With r2SCAN+rVV10, we obtain for BaCuAsSe3 (space group P21/m) an n-type DOS effective mass of 0.65 mₑ, an effective conduction band density of states (300 K) of 1.3e+19 cm⁻³, an E$_{CB2}$ − E$_{CB1}$ of 0.65 eV, a hole effective mass of 1.2 mₑ, a valence-band density-of-states effective mass of 3.6 mₑ and a N$_{v}$ at room temperature of 1.7e+20 cm⁻³.

Calculations on CsPb2GaF8 (space group P-1) with r²SCAN yield an n-type DOS effective mass of 0.76 mₑ, an effective conduction band density of states (300 K) of 1.7e+19 cm⁻³, an E$_{CB2}$ − E$_{CB1}$ of 1.02 eV, a hole effective mass of 4.4 mₑ, a valence-band density-of-states effective mass of 7.3 mₑ and a N$_{v}$ at room temperature of 4.9e+20 cm⁻³.

With r2SCAN+rVV10, we obtain for K3Ag2CeCl9 (potassium silver cerium chloride) (space group P-3m1) an n-type DOS effective mass of 30 mₑ, an effective conduction band density of states (300 K) of 4.2e+21 cm⁻³, an E$_{CB2}$ − E$_{CB1}$ of 0.22 eV, a hole effective mass of 5.5 mₑ, a valence-band density-of-states effective mass of 8.8 mₑ and a N$_{v}$ at room temperature of 6.5e+20 cm⁻³.

With r2SCAN+U, we obtain for BeCr$_{2}$PaO$_{6}$ (space group P1) an n-type DOS effective mass of 18 mₑ, an effective conduction band density of states (300 K) of 1.9e+21 cm⁻³, a gap to the next-higher conduction band in the same spin channel of 0.01 eV, a hole effective mass of 7.2 mₑ, a valence-band density-of-states effective mass of 9.8 mₑ and a N$_{v}$ at room temperature of 7.7e+20 cm⁻³.

Calculations on Ag$_{2}$MnSnTe$_{4}$ (space group I$\bar{4}$2m) with r2SCAN+rVV10 yield an n-type DOS effective mass of 0.13 mₑ, an effective conduction band density of states (300 K) of 1.2e+18 cm⁻³, a gap to the next-higher conduction band in the same spin channel of 1.02 eV, a hole effective mass of 0.73 mₑ, a valence-band density-of-states effective mass of 1.5 mₑ and a N$_{v}$ at room temperature of 4.5e+19 cm⁻³.

With r2SCAN+U, we obtain for Cs2UI5Br (space group Cm) an n-type DOS effective mass of 14 mₑ, an effective conduction band density of states (300 K) of 1.4e+21 cm⁻³, a gap to the next-higher conduction band in the same spin channel of 0.00 eV, a hole effective mass of 4.4 mₑ, a valence-band density-of-states effective mass of 6.4 mₑ and a N$_{v}$ at room temperature of 4.1e+20 cm⁻³.

Calculations on Ba$_{2}$Ag$_{2}$TeSF$_{2}$ (space group P4mm) with r²SCAN yield an n-type DOS effective mass of 0.37 mₑ, an effective conduction band density of states (300 K) of 5.7e+18 cm⁻³, an E$_{CB2}$ − E$_{CB1}$ of 0.88 eV, a hole effective mass of 0.81 mₑ, a valence-band density-of-states effective mass of 3.1 mₑ and a N$_{v}$ at room temperature of 1.4e+20 cm⁻³.

Calculations on Cs$_{2}$ZnTe$_{2}$ (space group Ibam) with r2SCAN+rVV10 yield an n-type DOS effective mass of 3.8 mₑ, an effective conduction band density of states (300 K) of 1.8e+20 cm⁻³, an E$_{CB2}$ − E$_{CB1}$ of 0.24 eV, a hole effective mass of 1.6 mₑ, a valence-band density-of-states effective mass of 4.8 mₑ and a N$_{v}$ at room temperature of 2.6e+20 cm⁻³.

With r2SCAN+U, we obtain for LaCeF$_{6}$ (space group Amm2) an n-type DOS effective mass of 23 mₑ, an effective conduction band density of states (300 K) of 2.8e+21 cm⁻³, a gap to the next-higher conduction band in the same spin channel of 0.02 eV, a spin splitting between the conduction band edges of 0.87 eV, a valence-band density-of-states effective mass of 27 mₑ and a N$_{v}$ at room temperature of 3.6e+21 cm⁻³.

Calculations on AgZnCo$_{2}$F$_{8}$ (space group Cmmm) with r2SCAN+U yield an n-type DOS effective mass of 12 mₑ, an effective conduction band density of states (300 K) of 1.1e+21 cm⁻³, a gap to the next-higher conduction band in the same spin channel of 3.22 eV, a hole effective mass of 12 mₑ, a valence-band density-of-states effective mass of 15 mₑ and a N$_{v}$ at room temperature of 1.5e+21 cm⁻³.

With r²SCAN, we obtain for LaMgO<sub>6</sub>RuSr (space group Pc) an n-type DOS effective mass of 18 mₑ, an effective conduction band density of states (300 K) of 1.9e+21 cm⁻³, a gap to the next-higher conduction band in the same spin channel of 0.00 eV, a hole effective mass of 10 mₑ, a valence-band density-of-states effective mass of 12 mₑ and a N$_{v}$ at room temperature of 1.1e+21 cm⁻³.

With r2SCAN+rVV10, we obtain for Rb$_{3}$Ag$_{3}$MgBr$_{8}$ (space group R$\bar{3}$m) an n-type DOS effective mass of 0.33 mₑ, an effective conduction band density of states (300 K) of 4.7e+18 cm⁻³, an E$_{CB2}$ − E$_{CB1}$ of 1.42 eV, a hole effective mass of 2.7 mₑ, a valence-band density-of-states effective mass of 7.5 mₑ and a N$_{v}$ at room temperature of 5.1e+20 cm⁻³.

Calculations on r-BS (space group R$\bar{3}$m) with r2SCAN+rVV10 yield an n-type DOS effective mass of 2.8 mₑ, an effective conduction band density of states (300 K) of 1.2e+20 cm⁻³, an E$_{CB2}$ − E$_{CB1}$ of 0.48 eV, a hole effective mass of 0.60 mₑ, a valence-band density-of-states effective mass of 0.93 mₑ and a N$_{v}$ at room temperature of 2.2e+19 cm⁻³. In the lab, it shows a hole mass of 0.93 m_e (in the basal plane, 295 K, micro-ARPES).

With r²SCAN, we obtain for Na$_{3}$LiTi$_{2}$F$_{12}$ (space group P$\bar{4}$2$_{1}$c) an n-type DOS effective mass of 22 mₑ, an effective conduction band density of states (300 K) of 2.6e+21 cm⁻³, an E$_{CB2}$ − E$_{CB1}$ of 0.00 eV, a hole effective mass of 45 mₑ, a valence-band density-of-states effective mass of 32 mₑ and a N$_{v}$ at room temperature of 4.5e+21 cm⁻³.

With r²SCAN, we obtain for Sc$_{2}$O$_{3}$ (space group R$\bar{3}$) an n-type DOS effective mass of 5.0 mₑ, an effective conduction band density of states (300 K) of 2.8e+20 cm⁻³, an E$_{CB2}$ − E$_{CB1}$ of 0.47 eV, a hole effective mass of 3.1 mₑ, a valence-band density-of-states effective mass of 12 mₑ and a N$_{v}$ at room temperature of 1.1e+21 cm⁻³.

Calculations on K$_{4}$Cd$_{2}$SnGe (space group Amm2) with r²SCAN yield an n-type DOS effective mass of 0.77 mₑ, an effective conduction band density of states (300 K) of 1.7e+19 cm⁻³, an E$_{CB2}$ − E$_{CB1}$ of 0.58 eV, a hole effective mass of 0.84 mₑ, a valence-band density-of-states effective mass of 0.93 mₑ and a N$_{v}$ at room temperature of 2.3e+19 cm⁻³.

With r2SCAN+rVV10, we obtain for KAuGeS$_{3}$ (space group P2$_{1}$/c) an n-type DOS effective mass of 2.2 mₑ, an effective conduction band density of states (300 K) of 8e+19 cm⁻³, an E$_{CB2}$ − E$_{CB1}$ of 0.02 eV, a hole effective mass of 4.0 mₑ, a valence-band density-of-states effective mass of 4.1 mₑ and a N$_{v}$ at room temperature of 2.1e+20 cm⁻³.

Calculations on NiV$_{2}$Te$_{2}$O$_{10}$ (space group P$\bar{1}$) with r2SCAN+U yield an n-type DOS effective mass of 11 mₑ, an effective conduction band density of states (300 K) of 8.7e+20 cm⁻³, a gap to the next-higher conduction band in the same spin channel of 0.00 eV, a hole effective mass of 1.5 mₑ, a valence-band density-of-states effective mass of 2.0 mₑ and a N$_{v}$ at room temperature of 7.3e+19 cm⁻³.

With r2SCAN+rVV10, we obtain for SrMgSe$_{2}$ (space group R$\bar{3}$m) an n-type DOS effective mass of 1.0 mₑ, an effective conduction band density of states (300 K) of 2.6e+19 cm⁻³, an E$_{CB2}$ − E$_{CB1}$ of 1.06 eV, a hole effective mass of 0.55 mₑ, a valence-band density-of-states effective mass of 0.62 mₑ and a N$_{v}$ at room temperature of 1.2e+19 cm⁻³.

With r2SCAN+U, we obtain for Na3Cr(PO4)2 (space group C2/m) an n-type DOS effective mass of 20 mₑ, an effective conduction band density of states (300 K) of 2.2e+21 cm⁻³, a gap to the next-higher conduction band in the same spin channel of 0.11 eV, a hole effective mass of 6.2 mₑ, a valence-band density-of-states effective mass of 7.5 mₑ and a N$_{v}$ at room temperature of 5.1e+20 cm⁻³.

With r2SCAN+rVV10, we obtain for β-K$_{2}$Hg$_{3}$Ge$_{2}$S$_{8}$ an n-type DOS effective mass of 0.42 mₑ, an effective conduction band density of states (300 K) of 6.9e+18 cm⁻³, an E$_{CB2}$ − E$_{CB1}$ of 0.71 eV, a hole effective mass of 0.87 mₑ, a valence-band density-of-states effective mass of 0.86 mₑ and a N$_{v}$ at room temperature of 2e+19 cm⁻³.

Calculations on Ba$_{3}$PtSe$_{2}$ (space group Immm) with r2SCAN+rVV10 yield an n-type DOS effective mass of 1.4 mₑ, an effective conduction band density of states (300 K) of 3.9e+19 cm⁻³, an E$_{CB2}$ − E$_{CB1}$ of 0.29 eV, a hole effective mass of 0.99 mₑ, a valence-band density-of-states effective mass of 4.3 mₑ and a N$_{v}$ at room temperature of 2.2e+20 cm⁻³.

Calculations on Mg2MnWO6 (space group P21/c) with r2SCAN+U yield an n-type DOS effective mass of 2.5 mₑ, an effective conduction band density of states (300 K) of 1e+20 cm⁻³, a gap to the next-higher conduction band in the same spin channel of 0.00 eV, a hole effective mass of 5.9 mₑ, a valence-band density-of-states effective mass of 9.4 mₑ and a N$_{v}$ at room temperature of 7.2e+20 cm⁻³.

Calculations on Rb2KHTe (space group P4/mmm) with r2SCAN+rVV10 yield an n-type DOS effective mass of 0.45 mₑ, an effective conduction band density of states (300 K) of 7.7e+18 cm⁻³, an E$_{CB2}$ − E$_{CB1}$ of 0.49 eV, a hole effective mass of 1.0 mₑ, a valence-band density-of-states effective mass of 1.4 mₑ and a N$_{v}$ at room temperature of 4.1e+19 cm⁻³.